When bulk Ag3AuSe2 (I4132) is measured, the band gap is 0.9 eV (powder, diffuse reflectance).
Task: estimate the GGA-PBEsol result for the rhombohedral Ag3AuSe2(10-10) surface in R32, no. 155 (d_slab = 4.2 Å).
Answer: calculated Eg (direct) 1.295 eV

Task: estimate the r²SCAN result for the (11-20) surface of CuHfNS in R-3m (5.4 Å film).
Answer: calculated Eg (direct) 1.067 eV

Task: estimate the HSE06+D3 result for a sheet of CaZnAsCl in R-3m (2 layers).
Answer: calculated Eg (direct) 1.803 eV and hole effective mass mh* harmonically averaged over directions 0.226 mₑ

Task: estimate the HSE result for monoclinic RbBr2Cl in Cm, no. 8.
Answer: calculated Eg (direct) 3.601 eV

Experimentally, Al0.8Ga0.2Sb (alloy, F-43m) has a band gap of 1.49 eV (300 K, cast ingot, p-type 8.6e17 to 2.8e18 cm-3, optical).
Task: estimate the HSE result for the tetragonal GaAl4Sb5(100) surface in I-4m2, no. 119 (d_slab = 8.7 Å).
Answer: calculated Eg (direct) 1.566 eV

Q: What does HSE give for the (110) surface of GaAlSb2 in Pca21 (10.6 Å film)?
A: The calculated Eg (direct) is 0.699 eV.

Q: What does sX-LDA give for the rhombohedral Ga2AlBAs4(11-20) surface in R3m, no. 160 (d_slab = 5.8 Å)?
A: The calculated Eg (direct) is 0.500 eV.

Q: What does HSE12 give for the cubic SnPo(110) surface in F-43m, no. 216 (d_slab = 12.7 Å)?
A: The calculated Eg (direct) is 1.087 eV.

Task: estimate the HSE result for the tetragonal In4AlP3Sb2(100) surface in I-4m2, no. 119 (d_slab = 6.4 Å).
Answer: calculated Eg (direct) 1.211 eV

Task: estimate the N12 result for tetragonal Be4CdTe5 in I-4m2, no. 119.
Answer: calculated Eg (direct) 1.816 eV

Q: What does HSE give for the (010) surface of P4N6O in Pnnm (10.3 Å film)?
A: The calculated Eg (direct) is 4.028 eV.

Q: What does HISS+SOC give for orthorhombic KBa2BiO5 in Immm, no. 71?
A: The calculated Eg (direct) is 3.841 eV.

Task: estimate the GGA-PBEsol result for the tetragonal CsTl2NbTe4(001) surface in I-42m, no. 121 (d_slab = 18.0 Å).
Answer: calculated Eg (direct) 1.484 eV

Task: estimate the r²SCAN result for the orthorhombic AgBi3O4Br2(110) surface in Amm2, no. 38 (d_slab = 3.9 Å).
Answer: calculated Eg (direct) 2.612 eV

Task: estimate the r²SCAN result for CdGeO3 perovskite in Pnma, no. 62.
Answer: calculated Eg (direct) 1.919 eV

Task: estimate the HISS+SOC result for a sheet of SnZrBr6 in C2/m (1 layer).
Answer: calculated Eg (direct) 3.019 eV and hole effective mass mh* harmonically averaged over directions 0.291 mₑ

Q: What does HSE give for the tetragonal Hg2SeTe(110) surface in I-42d, no. 122 (d_slab = 4.5 Å)?
A: The calculated Eg (direct) is 1.909 eV.

Task: estimate the HISS result for the trigonal YAgS2(11-20) surface in P3m1, no. 156 (d_slab = 4.0 Å).
Answer: calculated Eg (direct) 3.891 eV

Q: What does HISS give for the cubic SrGeF6(110) surface in Fm-3m, no. 225 (d_slab = 11.9 Å)?
A: The calculated Eg (direct) is 8.187 eV.

Task: estimate the mBEEF result for the monoclinic LiPoO2Br(010) surface in P21/m, no. 11 (d_slab = 8.2 Å).
Answer: calculated Eg (direct) 3.102 eV

Q: What does r²SCAN give for a (010) surface slab of YAlO3 (slab thickness of about 11 Å, indexed in the ordered cell, O atoms nearest the surface replaced with Se)?
A: The calculated Eg (direct) is 1.250 eV.

Q: What does HISS+SOC give for the tetragonal Cu2InAlTe4(100) surface in I-4, no. 82 (d_slab = 15.2 Å)?
A: The calculated Eg (direct) is 1.868 eV.

Task: estimate the r²SCAN+D3(BJ) result for a nanosheet of rhombohedral Hf3ZrS8 in R-3m, no. 166 (thickness 1 layer).
Answer: calculated Eg (direct) 1.581 eV

Q: What does GGA-PBEsol give for the tetragonal RbClF(001) surface in I4/mmm, no. 139 (d_slab = 9.2 Å)?
A: The calculated Eg (direct) is 3.133 eV.